Calculated properties

## TaW6 (C2/m)
PET-MAD-S 1.6 (machine-learned potential) results
modulus of rigidity (Hill average): 116.6 GPa
Hill-averaged Young's modulus: 297.2 GPa

## tetragonal lithium gallium sulfide (LiGaS<sub>2</sub>) (I-42d), chlorine at the sulfur position (Cl<sub>S</sub>), 1 out of 16
PBE+D3(BJ) results
calculated largest E<sub>g</sub> near the Fermi energy: 2.325 eV
calculated energy separation between the highest filled and lowest empty states: 0.000 eV
observed: undoped LiGaS2 (orthorhombic Pna21): band gap 4.15 eV (single crystal, optical absorption)

## monoclinic Ge<sub>4</sub>Si (C2/m), neutral hydrogen in an interstitial position (H<sub>i</sub>), calculated in a cell of 30 atoms
GFN1-xTB (tight binding) results
calculated largest E<sub>g</sub> near the Fermi energy: 0.297 eV
calculated energy separation between the highest filled and lowest empty states: 0.000 eV
observed: undoped Ge0.8Si0.2 (alloy, Fd-3m): band gap 0.86 eV (single crystal)

## rhombohedral SnSi<sub>4</sub>C<sub>5</sub> (R3m)
GFN1-xTB (tight binding) results
average volume per atom: 11.7 Å³/atom

## trigonal ScInAl<sub>2</sub>N<sub>4</sub> (P3m1), neutral nitrogen vacancy (V<sub>N</sub>) (next to 3 Al and 1 Sc), calculated in a cell of 32 atoms
r2SCAN0 results
remark: doubtful
total spin moment m<sub>s</sub> of the cell: 0.500 Bohr magnetons
highest spin magnetic moment among all atomic sites: 0.068 Bohr magnetons

## monoclinic BiSbSeTe<sub>2</sub> (C2/m), nanosheet, number of layers: 2
HSE06@PBE results
calculated E<sub>g</sub>^dir: 0.753 eV

## (11-20) rhombohedral MgSnSTe surface (R3m), film 18.3 angstroms in thickness
HSE06@PBE results
calculated E<sub>g</sub>^dir: 0.844 eV

## orthorhombic lithium metagermanate (Li<sub>2</sub>GeO<sub>3</sub>) (Cmc2<sub>1</sub>), (1 1 0) face, film 14.3 angstroms in thickness
rigid-ion Morse (force field) results
surface energy per unit area: 0.87 J m-2

## magnesium metatitanate (MgTiO<sub>3</sub>), arsenic at the oxygen position (As<sub>O</sub>) in a sheet, 1 out of 18
r²SCAN results
remark: doubtful
E<sub>vac</sub> − E<sub>CBM</sub>: 2.90 eV

## monoclinic GeHf<sub>5</sub>N<sub>8</sub> (Pm)
GGA-PBE results
ΔE<sub>f</sub>: -1.19 eV/atom

## (1 0 0) orthorhombic TiIrO<sub>4</sub> surface (Cmmm), film 6.4 angstroms in thickness
GGA-PBEsol results
average distance from each atom to its closest neighbor: 1.895 Å
vertical distance between the film's topmost and bottommost nuclei: 5.685 Å
smallest interatomic separation: 1.840 Å

## trigonal BaSrSi<sub>4</sub> (P-3m1), indium at the silicon position (In<sub>Si</sub>) (site 1 of 2), 1 out of 16
GGA-PBE results
substitution energy E<sub>sub</sub>: 0.39 eV

## rhombohedral MgZnO<sub>2</sub> (R-3m), phosphorus at the oxygen position (P<sub>O</sub>) (next to 3 Mg and 3 Zn), 1 out of 16
MS2 results
remark: doubtful
total spin moment m<sub>s</sub> of the cell: 0.375 Bohr magnetons
highest spin magnetic moment among all atomic sites: 0.094 Bohr magnetons

## tetragonal B<sub>3</sub>AlP<sub>4</sub> (P-4m2)
RPBE results
calculated largest E<sub>g</sub> near the Fermi energy: 0.560 eV
calculated energy separation between the highest filled and lowest empty states: 0.560 eV

## hexagonal vanadium monoselenide (VSe) (P6<sub>3</sub>/mmc)
GGA-PBEsol results
net magnetic moment μ: 1.02 μB per atom

## monoclinic CdZnCl<sub>4</sub> (C2/m)
PET-OMAD-S+D3(BJ) (machine-learned potential) results
ΔE<sub>f</sub>: -1.17 eV/atom

## orthorhombic In<sub>2</sub>Ga<sub>2</sub>As<sub>3</sub>Sb (Amm2)
MACE-MPA-0 (machine-learned potential) results
modulus of rigidity (Hill average): 22.77 GPa
Hill-averaged Young's modulus: 59.36 GPa
Poisson's ratio ν<sub>H</sub> in the Hill approximation: 0.303
Vickers hardness (empirical model): 3.439 GPa
isotropic aggregate V<sub>P</sub>: 3.919 km/s
transverse sound velocity v<sub>t</sub> of the polycrystalline aggregate: 2.082 km/s

## (0 1 0) monoclinic W<sub>2</sub>MoGeSi<sub>5</sub> surface (Cm), film 9.1 angstroms in thickness
r²SCAN results
work function: 4.30 eV

## tetragonal SrCaPb<sub>2</sub>O<sub>6</sub> (I-42m)
SevenNet-l3i5 (machine-learned potential) results
maximum zone-centre vibrational frequency of the computational cell: 576.5 1/cm

## SnSiC2 (R3m), (11-20) surface, 5.0 Å film
PET-OMat-S (machine-learned potential) results
surface energy per unit area: 1.76 J m-2

## orthorhombic Zn<sub>5</sub>S<sub>2</sub>SeTe<sub>2</sub> (Imm2)
PET-OMat-S+D3(BJ) (machine-learned potential) results
bulk modulus K: 60 GPa

## PdNiGe2 (Pmc21), (010) surface, 6.0 Å film
r²SCAN results
average distance from each atom to its closest neighbor: 2.418 Å
vertical distance between the film's topmost and bottommost nuclei: 4.807 Å
smallest interatomic separation: 2.408 Å

## (0 0 1) baddeleyite-type TaNO surface, film 7.7 angstroms in thickness
HSE06@PBE results
calculated VBM–CBM gap: 3.17 eV
observed: bulk TaNO (P21/c): band gap 2.5 eV

## SeS2 (C2)
PET-OMat-S+D3(BJ) (machine-learned potential) results
average volume per atom: 23.7 Å³/atom

## cubic copper cobalt sulfide (CuCo<sub>2</sub>S<sub>4</sub>) (Fd-3m)
GGA-PBE results
D(E) averaged from about 0.4 eV below to about 0.4 eV above E<sub>F</sub>: 0.488 states/eV per atom

## cubic Si<sub>7</sub>C (P-43m)
GGA-PBE results
D(E) averaged from about 0.4 eV below to about 0.4 eV above E<sub>F</sub>: 0.082 states/eV per atom

## tetragonal HZO (HfZrO<sub>4</sub>) (I4<sub>1</sub>/a), (1 1 0) face, film 7.1 angstroms in thickness
HSE03 results
ionization energy: 6.69 eV

## monoclinic LaYTa<sub>2</sub>O<sub>8</sub> (P2), neutral oxygen vacancy (V<sub>O</sub>) (site 2 of 4), 24 atoms per supercell, pure elements as reference
MACE-MPA-0 (machine-learned potential) results
formation energy: 6.31 eV

## BiOBr, sheet
GGA-PBEsol results
unit-cell edge length a: 3.891 Å
thickness d from the bottommost to the topmost atom: 5.661 Å

## HfWN2 (P-6m2)
PET-OMat-S (machine-learned potential) results
remark: without LO-TO splitting
highest optical phonon frequency at Γ: 546 1/cm

## (0 0 1) MoPt2-type VPt<sub>2</sub> surface (Immm), film 4.2 angstroms in thickness
PET-OMat-S (machine-learned potential) results
surface energy per unit area: 2.17 J m-2

## tetragonal CoAu (P4/mmm)
GGA-PBE results
average volume per atom: 14.6 Å³/atom